Simulation summary

GeSbSn (P-3m1); vdW-DF2; average volume per atom 39.0 Å3/atom
AsBGa4N4 (R3m), P = 1 GPa; PBEsol; average volume per atom 12.2 Å3/atom
GeNV3 (Cmcm); PBEsol; average volume per atom 11.6 Å3/atom
Hf4ZrSe8Te2 (P3m1), at 2 GPa; r²SCAN+rVV10; average volume per atom 25.0 Å3/atom
bcc Ag; rSCAN; average volume per atom 17.4 Å3/atom; vs measured: Ag (Fm-3m): volume = 17.05 Å³/atom (293 K, diffraction)
Cd3Cl3P (Pm); HSE06; average volume per atom 31.6 Å3/atom; vs measured: Cd3Cl3P (P-3m1): volume = 25.71 Å³/atom (diffraction)
PtS4Sn (P3m1), -2% (0001) biaxial strain; PET-OMAD-S+D3(BJ) (machine-learned potential) (remark: doubtful: it relaxed to a cell whose proportions differ from the given one's by over 8%); average volume per atom 18.5 Å3/atom
La3RuSn (Pm-3m), P = 2 GPa; PBEsol; average volume per atom 29.9 Å3/atom
AlAs6BGa4 (P3m1); PET-OMat-S (machine-learned potential); average volume per atom 22.1 Å3/atom
O2Pb2Se2Zr (I4/mmm), +1% axial strain in the [110] direction; r2SCAN; average volume per atom 20.6 Å3/atom
SrZrTeO6 (P312); r²SCAN0; average volume per atom 14.6 Å3/atom
Na2LiNiH6 (Fm-3m), at 6 GPa; MACE-MPA-0 (machine-learned potential); average volume per atom 8.1 Å3/atom
AgAl3Mn2 (P4/mmm), -1.5% axial strain in the [001] direction; PET-OMat-S (machine-learned potential); average volume per atom 14.2 Å3/atom
C8H4N2 (P21/c), at 1.5 GPa; PET-OMat-S+D3(BJ) (machine-learned potential); average volume per atom 10.1 Å3/atom; vs measured: C8H4N2 (P21/c) at ambient pressure: volume = 11.77 Å³/atom (293 K, diffraction)
NbS8WZr2 (Imm2); rVV10; average volume per atom 21.1 Å3/atom
ZnCd3TeSe3 (R3m); PBE0-1/3; average volume per atom 28.6 Å3/atom
BaFeLaMg2 (P4/mmm), +2% (001) biaxial strain; MACE-MPA-0 (machine-learned potential); average volume per atom 30.1 Å3/atom
full-Heusler Co2FeGa, P = 6 GPa; r2SCAN; average volume per atom 11.1 Å3/atom; vs measured: Co2FeGa (Fm-3m) at ambient pressure: volume = 11.80 Å³/atom (diffraction)
Hg3I3P (Pm); r2SCAN; average volume per atom 36.5 Å3/atom
LaCr4Se8 (R-3m), no spin; PBEsol; average volume per atom 21.6 Å3/atom
rhombohedral Bi (R-3m), -0.75% uniaxial strain along [11-20]; PBEsol; average volume per atom 34.4 Å3/atom; vs measured: unstrained Bi (R-3m): volume = 35.38 Å³/atom (diffraction)
Cu12SbSn3 (Fmm2); PET-MAD-S 1.6 (machine-learned potential); average volume per atom 14.1 Å3/atom
NaHg (Pm-3m), at 4 GPa; PET-OMat-S (machine-learned potential); average volume per atom 22.5 Å3/atom; vs measured: NaHg (Cmcm) at ambient pressure: volume = 25.26 Å³/atom (diffraction)
Cs2PbTe2 (Ibam), +2.4% (001) biaxial strain; PBEsol; average volume per atom 50.7 Å3/atom
AlAu2Mn (Pmmm); MACE-MPA-0 (machine-learned potential) (remark: doubtful: it relaxed to a cell whose proportions differ from the given one's by over 8%); average volume per atom 16.4 Å3/atom
Co4Ir (C2/m), -0.8% axial strain in the [100] direction; PBEsol; average volume per atom 11.1 Å3/atom
NbPt3 (Pmmn), -0.5% (001) biaxial strain; PBEsol; average volume per atom 15.3 Å3/atom; vs measured: unstrained NbPt3 (P21/m): volume = 15.35 Å³/atom (diffraction)
Co2MoTi3 (P-3m1); PET-OMat-S (machine-learned potential); average volume per atom 13.9 Å3/atom
In5NiPd8 (Amm2); r2SCAN; average volume per atom 16.4 Å3/atom
CaO6PbSn2 (Pmm2), P = 3 GPa; r2SCAN; average volume per atom 13.2 Å3/atom
K2Cd (P6/mmm); r2SCAN; average volume per atom 42.6 Å3/atom
BaFeLaNbO6 (I-4); SCAN+rVV10; average volume per atom 12.9 Å3/atom